Computed values

formula & space group & system & method & remark & result & expt. \\
\hline
Bi2 U1(001) surface & P4/nmm & slab thickness = 8.8 Å & r2SCAN meta-GGA & not the ground state & D(E) averaged from about 0.2 eV below to about 0.2 eV above EF 0.960 states/eV per atom; spin polarization near the Fermi level 30.76 %; maximum local spin moment 2.492 μB & - \\
Mg3 Mo1 N3(001) surface & Cmcm & slab thickness = 11.1 Å & r2SCAN meta-GGA & - & D(E) averaged from about 0.2 eV below to about 0.2 eV above EF 0.198 states/eV per atom & - \\
Pd4Ag3 & - & (101) film, about 8 Å thick ({771} on the underlying cubic axes), with Mg for the outermost Ag & r2SCAN meta-GGA & - & D(E) averaged from about 0.2 eV below to about 0.2 eV above EF 0.702 states/eV per atom & - \\
Al4 Ge2 La3(010) surface & C2/m & slab thickness = 4.3 Å & r2SCAN meta-GGA & - & D(E) averaged from about 0.2 eV below to about 0.2 eV above EF 0.527 states/eV per atom & - \\
Al2 Ni2 Se5 & P-3m1 & - & r2SCAN meta-GGA & not the ground state; doubtful & D(E) averaged from about 0.2 eV below to about 0.2 eV above EF 0.384 states/eV per atom & - \\
Ni3In4 & C2/m & - & WC & - & D(E) averaged from about 0.2 eV below to about 0.2 eV above EF 0.554 states/eV per atom & - \\
Ge2 Mn2 Yb1 & I4/mmm & - & PBEsol+SOC & 4f moments left out & D(E) averaged from about 0.2 eV below to about 0.2 eV above EF 0.624 states/eV per atom; maximum local spin moment 2.103 μB; maximum absolute local orbital moment 0.017 μB & ordered moment 3.03 μB (powder, for Mn, 10 K, neutron diffraction) \\
Cu1 Ga3 Gd1(100) surface & I4mm & slab thickness = 6.1 Å & DFT (PBEsol) & - & D(E) averaged from about 0.2 eV below to about 0.2 eV above EF 0.621 states/eV per atom; spin polarization near the Fermi level -6.56 %; maximum local spin moment 6.997 μB & - \\
Ge2 Mo1 Pt2 Si1(110) surface & Pmc2_1 & slab thickness = 9.9 Å & r2SCAN meta-GGA & - & D(E) averaged from about 0.2 eV below to about 0.2 eV above EF 0.401 states/eV per atom & - \\
B12 Hf1(001) surface & Fm-3m & slab thickness = 3.7 Å & r²SCAN+rVV10 & - & D(E) averaged from about 0.2 eV below to about 0.2 eV above EF 0.437 states/eV per atom & - \\
Ir1 Ti1 Zn2 & F-43m & - & optPBE-vdW & - & D(E) averaged from about 0.2 eV below to about 0.2 eV above EF 0.779 states/eV per atom; average Fermi velocity 3.134 10⁵ m/s & - \\
N3 Y2 Zr2 & C2/m & - & r²SCAN+D3(BJ)-ATM+SOC & - & D(E) averaged from about 0.2 eV below to about 0.2 eV above EF 0.346 states/eV per atom & - \\
Ge4 Hf4 Ni1(110) surface & C2/m & slab thickness = 10.4 Å & HSE06 hybrid DFT & - & D(E) averaged from about 0.2 eV below to about 0.2 eV above EF 0.431 states/eV per atom & - \\
Co1 Ge2 Y1 & Cmcm & - & HSE06 hybrid DFT & - & D(E) averaged from about 0.2 eV below to about 0.2 eV above EF 0.326 states/eV per atom & - \\
In1 Mg1 N2 Ti4 & P-6m2 & - & r²SCAN+D3(BJ)-ATM & - & D(E) averaged from about 0.2 eV below to about 0.2 eV above EF 0.555 states/eV per atom & - \\
C49 TiSi2 & Cmcm & (110) surface, 6.8 Å film & DFT (PBEsol) & doubtful & D(E) averaged from about 0.2 eV below to about 0.2 eV above EF 0.627 states/eV per atom & - \\